CsCl-type CoFe by WC => magnetic moment per atom 2.3 Bohr magnetons per atom; vs expt.: saturation moment per atom = 2.42 μB (magnetization)